Simulation summary

| formula | space group | case | theory | remark | result | expt. |
|---|---|---|---|---|---|---|
| zinc-blende cadmium monosulfide | F-43m | - | r2SCAN meta-GGA | - | density 4.72 g/cm³; energy above competing phases -414 meV/atom; cohesive energy 2.82 eV/atom | density 4.82 g/cm³ (cubic); CdS (P63mc): cohesive energy 2.79 eV per atom (heats of formation) |
| Ag1 Cl3 Co1 | R32 | - | r2SCAN+rVV10 | - | volume 20.6 Å³/atom | - |
| Li5 Sn1 | Immm | - | r2SCAN meta-GGA | - | volume 17.8 Å³/atom | - |
| Fe1 Hg4 Se5 | Cm | - | r2SCAN meta-GGA | the magnetic order is undecided | largest atomic moment 3.37 μB; magnetisation 0.00 T; size of the spin polarisation at Fermi level 0.0 % | - |
| F1 Rh1 Sn1 Sr1 | P4/nmm | - | r2SCAN meta-GGA | - | volume 20.9 Å³/atom | - |
| Al4 Co1 Cu1 Nb1 | P4/mmm | - | r2SCAN meta-GGA | - | density 5.25 g/cm³; energy above competing phases 34 meV/atom; cohesive energy 4.61 eV/atom; states at Fermi level 0.28 per eV per atom | - |
| mercuric cyanamide | P21/c | - | r2SCAN+rVV10 | - | magnetic moment 0.00 μB/atom | - |
| Si1 Ti1 Y1 | P4/nmm | - | r2SCAN meta-GGA | - | shear modulus 61 GPa; Young's modulus 149 GPa | - |
| Be2 Mn2 Pt1 | Cmmm | - | r2SCAN+rVV10 | - | volume 11.8 Å³/atom | - |
| Mg1 Ni1 Si1 | Cmcm | - | r2SCAN meta-GGA | - | shear modulus 80 GPa; Young's modulus 200 GPa | - |
| manganese(III) arsenate | Cmmm | - | r2SCAN+U | - | density 5.31 g/cm³; energy above competing phases 20 meV/atom | - |
| C3 Ni2 Ta3 | I4/mmm | - | r2SCAN meta-GGA | - | density 12.90 g/cm³; energy above competing phases 51 meV/atom; cohesive energy 7.47 eV/atom; states at Fermi level 0.68 per eV per atom | - |
| P1 Sc1 Si1 Ti1 | Pmmn | - | r2SCAN meta-GGA | - | volume 16.8 Å³/atom | - |
| TaFe | Pm-3m | - | r2SCAN meta-GGA | - | shear modulus 84 GPa; Young's modulus 223 GPa | Ta0.5Fe0.5 (alloy, R-3m): Young's modulus 271 GPa (nanoindentation) |
| Be2 Li1 N3 Sr2 | Immm | - | r2SCAN+rVV10 | - | density 3.45 g/cm³; energy above competing phases 98 meV/atom; cohesive energy 4.40 eV/atom | - |
| In(OH)3·H2O | Pc | - | HSE06 hybrid DFT | - | calculated least direct gap 5.18 eV | - |
| RuMoF6 | Fm-3m | - | r2SCAN+U | - | largest atomic moment 1.71 μB; magnetisation 0.00 T | - |
| Cl2 O2 Ta1 | P-1 | - | r2SCAN+rVV10 | - | formation energy -2.18 eV/atom | - |
| Ba3 Fe2 Ni1 O9 | P63mc | - | r2SCAN meta-GGA | - | largest atomic moment 3.54 μB; magnetisation 0.50 T; lead of parallel spins over the best other order 2 meV per magnetic atom | - |
| V3NiH8 | Pm-3m | no spin | r2SCAN meta-GGA | - | volume 6.0 Å³/atom | - |
| Co8 Fe4 Zr1 | I4/mmm | - | r2SCAN meta-GGA | - | volume 12.1 Å³/atom | - |
| Cu7 K5 P4 | P-3m1 | - | r2SCAN meta-GGA | - | density 3.33 g/cm³; energy above competing phases 33 meV/atom; cohesive energy 3.15 eV/atom | - |
| PbFCl-type zirconium oxide sulfide | - | - | r2SCAN+rVV10 | - | magnetic moment 0.00 μB/atom | - |
| lithium nickel dioxide | C2/c | - | r2SCAN meta-GGA | - | formation energy -1.54 eV/atom | LiNiO2 (R-3m): formation enthalpy -593.2 kJ/mol (powder, 298 K, high-temperature oxide melt drop solution calorimetry) |